Calculated properties

When tetragonal ordered Sn0.25Si0.75 in P-4m2, No. 115 (in the unit cell of GeSi3) is calculated with LDA (remark: without LO-TO splitting), the highest optical phonon frequency at Γ is 540 cm⁻¹.

We ran PBEsol on TaNb3N4 in P-6m2 (+1.5% uniaxial strain along [0001]) and found that its lattice parameter a is 5.847 Å, its cell length c is 2.902 Å, its calculated density is 9.965 g/cm3, its mean nearest-neighbour distance is 2.217 Å, its minimum distance from N to its nearest neighbors is 2.212 Å and its d_max from N to its first coordination shell is 2.235 Å.

We ran PBEsol+D3(BJ)-ATM on hexagonal ordered Ge0.5Si0.5C in P-6m2, No. 187 (-1% [0001] uniaxial strain) and found that its theoretical minimum direct band gap is 1.463 eV.

We ran PET-MAD-S 1.6+D3(BJ) (machine-learned potential) on InSc2AlN4 in P-4m2 (-0.75% biaxial strain in the (001) plane) and found that its average volume per atom is 13.5 Å^3/atom.

When a two-dimensional crystal of GeBiSbSe4 is calculated with PBE (remark: doubtful), the IP is 5.61 eV.

We ran PBEsol on trigonal VWHfC3 in P-3m1, No. 164 (under 5 GPa) and found that its electronic density of states near the Fermi level (within about 0.4 eV) is 0.424 states/eV per atom.

We ran r2SCAN+rVV10 on 2H-WSSe in P6_3mc, No. 186 and found that its average volume per atom is 19.3 Å^3/atom.

We ran PBE+D3 on KHg3O2 in Pmma (remark: doubtful: it includes the strain energy of another functional's geometry) and found that its ΔEf is -0.14 eV per atom.

When In2PAs in P-4m2 (-2% biaxial strain in the (100) plane) is calculated with PET-OMat-S (machine-learned potential), the lowest zone-center optical phonon frequency (negative if imaginary) is 56.90 cm⁻¹.

We ran AM05 on L12 Pt3Ti in Pm-3m, No. 221 (+2.4% biaxial strain parallel to (001), zero out-of-plane strain) (remark: doubtful: the differences between the cells may be largely numerical noise or rounding; without LO-TO splitting) and found that its highest optical phonon frequency at Γ is 157 cm⁻¹.

In experiments on unstrained InTe (Fm-3m), the volume is 29.22 Å³/atom (diffraction). When cubic indium(II) telluride in Fm-3m, No. 225 ((001)-plane biaxial strain: -1.2%) is calculated with PET-OMat-S (machine-learned potential), the average volume per atom is 30.8 Å^3/atom.

When Mg2Zn3O5 in R3m (at 4 GPa) is calculated with vdW-DF2, the average electron effective mass is 0.24 m0.